Calculated properties

| crystal | symmetry | case | observed | theory | result |
|---|---|---|---|---|---|
| WMoSe2Te2 | P3m1 | +2.25% biaxial strain in the (0001) plane | - | rVV10 | lattice parameter along the a axis 3.551 Å; lattice parameter c 27.11 Å; density 7.772 g/cm^3; average nearest-neighbour interatomic distance 2.674 Å; minimum distance from Mo to its nearest neighbors 2.617 Å; maximum distance from Mo to its first-shell neighbors 2.756 Å |
| WVO5 | I4mm, No. 107 | at 6 GPa | - | GGA-PBE | lattice parameter along the a axis 5.104 Å; lattice parameter c 8.686 Å; density 4.620 g/cm^3; average nearest-neighbour interatomic distance 1.803 Å; average distance from the V site to its 5 nearest neighbors 1.810 Å |
| CuGeSb2Te5 | P3m1 | -1.5% uniaxial strain along [1-100] | - | rev-vdW-DF2 | lattice parameter along the a axis 4.152 Å; lattice parameter c 16.75 Å; density 6.686 g/cm^3; average nearest-neighbour interatomic distance 2.886 Å; minimum distance from Ge to its nearest neighbors 2.925 Å; maximum distance from Ge to its first-shell neighbors 3.000 Å |
| Mg3ZnO4 | Pmm2 | - | - | GGA-PBEsol | lattice parameter along the a axis 3.492 Å; lattice parameter b 4.231 Å; lattice parameter c 6.024 Å; density 3.774 g/cm^3; average nearest-neighbour interatomic distance 2.007 Å |
| rock-salt PbTe | Fm-3m | - | a = 6.44 Å (rocksalt, single crystal, 125 K, single-crystal x-ray diffraction), density = 8.15 g/cm³ (altaite, 298 K) | GGA-PBE | lattice parameter along the a axis 6.554 Å; density 7.899 g/cm^3; average nearest-neighbour interatomic distance 3.277 Å |
| TaNbO5 | Pm | +1% uniaxial strain along [001] | - | LDA | lattice parameter along the a axis 3.789 Å; lattice parameter c 6.779 Å; density 6.299 g/cm^3; maximum distance from O to its first-shell neighbors 2.230 Å; average Poisson strain -0.397 % |
| Al2B3N4P | Imm2, No. 44 | - | - | GGA-PBE | lattice parameter along the a axis 2.908 Å; lattice parameter b 2.915 Å; lattice parameter c 21.00 Å; density 3.235 g/cm^3; average nearest-neighbour interatomic distance 1.760 Å; minimum distance from B to its nearest neighbors 1.683 Å |
| HfGeTi2O8 | Pmm2, No. 25 | -1% biaxial strain in the (001) plane | - | r2SCAN+rVV10 | lattice parameter along the a axis 3.065 Å; lattice parameter b 3.646 Å; density 6.064 g/cm^3; average nearest-neighbour interatomic distance 1.878 Å; minimum distance from Ti to its nearest neighbors 1.820 Å; maximum distance from Ti to its first-shell neighbors 1.943 Å |
| Sn3CdS2Se2 | R-3m, No. 166 | - | - | LDA | lattice parameter along the a axis 4.047 Å; lattice parameter c 39.30 Å; density 6.172 g/cm^3; average nearest-neighbour interatomic distance 2.831 Å; minimum distance from Sn to its nearest neighbors 2.847 Å; maximum distance from Sn to its first-shell neighbors 2.925 Å |
| TiS2 | P-3m1, No. 164 | +0.75% uniaxial strain along [11-20] | unstrained TiS2 (CdI2 type, P-3m1): density = 3.242 g/cm³ (single crystal, measured density); unstrained TiS2 (P-3m1): a = 3.4 Å (powder X-ray diffraction) | PBE+D3(BJ) | lattice parameter along the a axis 3.359 Å; lattice parameter c 5.506 Å; density 3.441 g/cm^3; average nearest-neighbour interatomic distance 2.407 Å; minimum distance from S to its nearest neighbors 2.407 Å; maximum distance from S to its first-shell neighbors 2.413 Å |
| MoTi3Si3Ge | Pmm2, No. 25 | -1.2% biaxial strain in the (001) plane | - | GGA-PBEsol | lattice parameter along the a axis 3.457 Å; lattice parameter b 4.369 Å; lattice parameter c 7.611 Å; density 5.727 g/cm^3; average nearest-neighbour interatomic distance 2.557 Å; minimum distance from Ge to its nearest neighbors 2.607 Å |
| CaLa2TiO6 | P21/c | +1.5% uniaxial strain along [010] | - | GGA-PBEsol | lattice parameter along the a axis 5.603 Å; lattice parameter b 5.941 Å; lattice parameter c 9.817 Å; density 5.718 g/cm^3; average nearest-neighbour interatomic distance 2.082 Å; minimum distance from La to its nearest neighbors 2.357 Å |
| GaBiO4 | P3121 | -1.5% biaxial strain in the (0001) plane | - | GGA-PBE | lattice parameter along the a axis 5.220 Å; lattice parameter c 12.63 Å; density 5.727 g/cm^3; average nearest-neighbour interatomic distance 1.892 Å; minimum distance from Bi to its nearest neighbors 2.026 Å; maximum distance from Bi to its first-shell neighbors 2.038 Å |
| Sn5CdO6 | P4mm, No. 99 | - | - | rev-vdW-DF2 | lattice parameter along the a axis 3.897 Å; lattice parameter c 14.27 Å; density 6.144 g/cm^3; average nearest-neighbour interatomic distance 2.233 Å |
| AlZn2Gd | R-3m, No. 166 | - | - | PBE+U | lattice parameter along the a axis 6.190 Å; lattice parameter c 21.23 Å |
| CdHgSTe | P3m1 | - | - | GGA-PBEsol | lattice parameter along the a axis 4.355 Å; lattice parameter c 7.166 Å; density 6.667 g/cm^3; average nearest-neighbour interatomic distance 2.614 Å |
| ordered In0.4Ga0.4Al0.2As | R3m, No. 160 | - | - | GGA-PBE | lattice parameter along the a axis 4.186 Å; lattice parameter c 51.42 Å; density 4.919 g/cm^3; average nearest-neighbour interatomic distance 2.523 Å; minimum distance from As to its nearest neighbors 2.471 Å; maximum distance from As to its first-shell neighbors 2.672 Å |
| MoNbTi2Zr4Si8 | Cm, No. 8 | - | - | GGA-PBE | lattice parameter along the a axis 10.32 Å; lattice parameter b 7.478 Å; lattice parameter c 8.493 Å; density 5.555 g/cm^3; average nearest-neighbour interatomic distance 2.540 Å; ∠(a, c) of the conventional cell 127.2 degrees |
| NbSeTe | P3m1, No. 156 | +1.5% biaxial strain in the (0001) plane | - | PBE+D3(BJ) | lattice parameter along the a axis 3.565 Å; lattice parameter c 25.30 Å; density 7.141 g/cm^3; average nearest-neighbour interatomic distance 2.680 Å; minimum distance from Nb to its nearest neighbors 2.597 Å; maximum distance from Nb to its first-shell neighbors 2.802 Å |
| berthierite (FeSb2S4) | Pnma, No. 62 | +2.4% biaxial strain in the (001) plane | FeSb2S4 (Pnma): a = 11.401, b = 3.758, c = 14.148 Å (diffraction, on the paper's own axes); unstrained FeSb2S4 (berthierite, Pnma): density = 4.64 g/cm³ | r²SCAN | lattice parameter along the a axis 11.56 Å; lattice parameter b 3.731 Å; lattice parameter c 13.56 Å; density 4.854 g/cm^3; average nearest-neighbour interatomic distance 2.374 Å; minimum distance from Fe to its nearest neighbors 2.256 Å |
| NiLiRb2F6 | Fm-3m, No. 225 | - | - | PBE+U | lattice parameter along the a axis 8.280 Å |
| Mo3TaS8 | Imm2, No. 44 | +4.5% biaxial strain in the (010) plane | - | r2SCAN+D3(BJ) | lattice parameter along the a axis 3.358 Å; lattice parameter b 24.07 Å; lattice parameter c 5.820 Å; density 5.120 g/cm^3; average nearest-neighbour interatomic distance 2.448 Å; minimum distance from Mo to its nearest neighbors 2.442 Å |
| ordered Hf0.25Zr0.375Ti0.375Si | Pmm2, No. 25 | at 3 GPa | - | r²SCAN | lattice parameter along the a axis 3.727 Å; lattice parameter b 7.496 Å; lattice parameter c 9.394 Å; density 6.320 g/cm^3; average nearest-neighbour interatomic distance 2.631 Å; minimum distance from Hf to its nearest neighbors 2.656 Å |
| Hf | Im-3m, No. 229 | at 2 GPa | Hf (bcc, Im-3m) at ambient pressure: density = 12.61 g/cm³ (2273 K); Hf (β, cubic, Im-3m) at ambient pressure: a = 3.62 Å (high-temperature phase) | GGA-PBE | lattice parameter along the a axis 3.518 Å; density 13.61 g/cm^3; average nearest-neighbour interatomic distance 3.047 Å; average distance from the Hf site to its 8 nearest neighbors 3.047 Å |
| Ge3N4 | P31c, No. 159 | at 4 GPa | Ge3N4 (α, P31c) at ambient pressure: a = 8.202, c = 5.941 Å, density = 5.25 g/cm³ | GGA-PBEsol | lattice parameter along the a axis 8.169 Å; lattice parameter c 5.909 Å; density 5.329 g/cm^3; average nearest-neighbour interatomic distance 1.824 Å; minimum distance from N to its nearest neighbors 1.817 Å; maximum distance from N to its first-shell neighbors 1.840 Å |
| CaCoV3O10 | P-1 | - | - | PBE+U | lattice parameter along the a axis 6.165 Å; lattice parameter b 7.350 Å; lattice parameter c 9.063 Å |
| Ni7Tb2HoB2 | P63/mmc, No. 194 | - | - | GGA-PBE | lattice parameter along the a axis 5.070 Å; lattice parameter c 14.30 Å |
| MgSnGe2Sb4 | Cm | +1.5% uniaxial strain along [010] | - | r²SCAN | lattice parameter along the a axis 11.48 Å; lattice parameter b 6.329 Å; lattice parameter c 8.159 Å; density 5.996 g/cm^3; average nearest-neighbour interatomic distance 2.851 Å; minimum distance from Mg to its nearest neighbors 2.925 Å |
| B6N5P | P-62m | at 4.5 GPa | - | rev-vdW-DF2 | lattice parameter along the a axis 4.549 Å; lattice parameter c 6.092 Å; density 2.522 g/cm^3; average nearest-neighbour interatomic distance 1.491 Å; minimum distance from N to its nearest neighbors 1.417 Å; maximum distance from N to its first-shell neighbors 1.520 Å |
| SrHfO3 | P4/mbm | -4.5% biaxial strain in the (110) plane | unstrained SrHfO3 (perovskite): density = 7.74 g/cm³ (from unit-cell volume) | GGA-PBEsol | lattice parameter along the a axis 5.671 Å; lattice parameter c 3.955 Å; density 8.223 g/cm^3; average nearest-neighbour interatomic distance 2.115 Å; minimum distance from O to its nearest neighbors 1.977 Å; maximum distance from O to its first-shell neighbors 2.116 Å |
| SnZnCu2Se4 | I-42m, No. 121 | +3% biaxial strain in the (001) plane | unstrained SnZnCu2Se4 (stannite, I-42m): a = 5.681, c = 11.34 Å (300 K), density = 5.67 g/cm³ (298 K) | GGA-PBE | lattice parameter along the a axis 5.937 Å; lattice parameter c 11.08 Å; density 5.331 g/cm^3; average nearest-neighbour interatomic distance 2.483 Å; minimum distance from Zn to its nearest neighbors 2.530 Å; maximum distance from Zn to its first-shell neighbors 2.530 Å |
| AgLaNb2O7 | I-4m2 | at 7.5 GPa | - | GGA-PBEsol | lattice parameter along the a axis 3.839 Å; lattice parameter c 20.22 Å; density 6.066 g/cm^3; average nearest-neighbour interatomic distance 2.002 Å; minimum distance from O to its nearest neighbors 1.784 Å; maximum distance from O to its first-shell neighbors 2.205 Å |